DFT results

compound, symmetry, case, theory, remark, result, expt.
famatinite-type Cu₃AsSe₄, -, -, BEEF-vdW, -, DOS within ~0.4 eV of EF 0.482 states/eV per atom, -
wurtzite AlN, P6₃mc, "aluminum-site ruthenium, substitution level 1/36", M06-SX, -, calculated energy of the lowest unoccupied state relative to the highest occupied state 0.000 eV; net spin magnetization integrated over the cell 1 μ_B; largest local magnetic moment (spin contribution) 0.726 μ_B, -
Rh₂Ir, -, "(001)-oriented slab, approximately 11 Å thick", GGA-PBEsol, -, E_vac − EF 5.47 eV, -
(100)-oriented tetragonal Pt₂MnZr surface, I4/mmm, film thickness 6.0 Å, HSE, doubtful: it includes the strain energy of another functional's geometry, γ_surf 1.71 J/m², -
Ni5AuAgIn5, Cm, "Cu substituting for Ni (site 1 of 3), 1 in 15", GGA-PBEsol, -, energy of substitution 0.26 eV, -
triclinic MoTaS₄, P1, "neutral sulfur vacancy (site 4 of 4), 36-atom cell, μi = μi(pure element)", rVV10, -, E_f 2.87 eV, -
(100)-oriented orthorhombic CoZr₂Sc surface, Pnma, film thickness 9.2 Å, r2SCAN+rVV10, -, DOS within ~0.2 eV of EF 1.266 states/eV per atom, -
Y8NSe3S3, R-3m, "neutral N interstitial, 30-atom cell, from the pure elements", HSE, doubtful: it includes the strain energy of another functional's geometry, E_f -1.08 eV, -
Ni2GeSi, Pmc21, -, GGA-PBEsol, -, volume 12.5 Å3/atom, -
cubic TaKO₃, -, "oxygen-site sulfur, 2.38% S-doped", DD-r2SCANH, -, calculated largest gap near EF 3.448 eV; calculated energy of the lowest unoccupied state relative to the highest occupied state 3.448 eV, "undoped TaKO3 (perovskite, Pm-3m): band gap 3.5 eV"
Au₅Ni, -, "(100)-oriented slab, ~13 Å thick ({100} of the parent tetragonal lattice), outermost Au replaced by Cu", HSEsol+SOC, doubtful, E_vac − EF 4.67 eV, -
tetragonal MoCaO₄, P4/nbm, -, DFT-LDA, doubtful: it includes the strain energy of another functional's geometry, formation enthalpy -2.85 eV per atom, "MoCaO4 (I41/a): formation enthalpy -1546 kJ/mol (298 K, Kubaschewski's thermochemical tables)"
tetragonal ordered Sn₀.₁Si₀.₉, I-4, "neutral tin self-interstitial, 30-atom cell, Sn-rich growth conditions", TPSS, doubtful: it includes the strain energy of another functional's geometry, E_f 4.10 eV, -
orthorhombic Ti₂HfGeO₈, Cmmm, -, PBEsol0, -, calculated band-gap energy 4.12 eV, -
orthorhombic Sc₄CSe₃, Cmmm, "neutral scandium vacancy (12-fold site), calculated in a cell of 32 atoms", GGA-PBEsol, -, DOS within ~0.4 eV of EF 0.321 states/eV per atom, -
monoclinic ordered GaTe₀.₂₅S₀.₇₅, Cm, "2D sheet, layer count 2", PBEsol+D3(BJ), doubtful, E_vac − E_VBM 4.85 eV, -
CdGa2GeO6, C2/c, -, r²SCAN, -, electron band mass 0.30 m₀, -
(10-10)-oriented hexagonal PbSe surface, P6₃/mmc, film thickness 10.9 Å, DFT-LDA, -, E_vac − E_VBM 4.83 eV, -
Ga2NAs, Pm, "neutral As-on-N antisite (site 2 of 3), 24-atom cell", r2SCAN+D3(BJ), -, DOS within ~0.4 eV of EF 0.067 states/eV per atom, -
(001)-oriented orthorhombic CuZr₂Si₄ surface, Cmcm, film thickness 3.7 Å, r²SCAN, -, DOS within ~0.2 eV of EF 0.475 states/eV per atom, -
Fe5Co2, R-3m, "(10-11) surface, 10.1 Å film", r²SCAN, -, DOS within ~0.2 eV of EF 0.540 states/eV per atom; degree of spin polarisation around EF -45.06 %; largest local magnetic moment (spin contribution) 3.092 μ_B, -
FeCoNi2, P-3m1, -, GGA-PBEsol, -, lowest optical-branch frequency at the BZ center (negative for an imaginary mode) 111.0 cm-1, -
(010)-oriented orthorhombic Al₄CuAg₂ surface, Imm2, film thickness 7.7 Å, GGA-PBEsol, "doubtful: the cells may differ in a second way, such as a distortion that only some of them made, so their differences needn't come from the stated change", γ_surf 1.15 J/m², -
La3LuO4Bi4S8, I4mm, -, rev-vdW-DF2, -, volume 22.4 Å3/atom, -
BaPdSn, P213, "(001) surface, 3.5 Å film", SevenNet-0 (machine-learned potential), -, γ_surf 0.56 J/m², -
TiMo7N8, P-6m2, -, r²SCAN, -, a-axis lattice constant 2.844 Å; unit-cell edge length c 22.70 Å, -
trigonal Zr₂S₃, P-31c, "zirconium-site tantalum (site 2 of 3), substitution level 1/16", r2SCAN+SOC, -, DOS within ~0.4 eV of EF 0.432 states/eV per atom, -
tetragonal CuEuOSe, P4/nmm, "europium-site zirconium, substitution level 1/8", SevenNet-0 (machine-learned potential), -, energy of substitution -1.56 eV, -
Ag2TeCl6, R-3, "sheet, 1 layer", PBEsol+D3(BJ), -, conduction band minimum below the vacuum level 4.73 eV, -
orthorhombic Al₄CuNi₂Ir, Pmm2, "neutral iridium vacancy (next to 8 Al, 3 Cu and 3 Ir), calculated in a cell of 32 atoms", r²SCAN, -, DOS within ~0.4 eV of EF 0.323 states/eV per atom, -
ZrVS4, Pc, "(010) surface, 6.0 Å film", SevenNet-l3i5 (machine-learned potential), -, γ_surf 0.18 J/m², -
cubic GaCoIrV, F-43m, "neutral gallium vacancy, calculated in a cell of 32 atoms", PBEsol+DMFT, -, highest long-lived on-site d-electron moment in the paramagnetic (PM) phase 1.140 μ_B; maximum short-time (τ = 0) d-shell moment 1.888 μ_B, -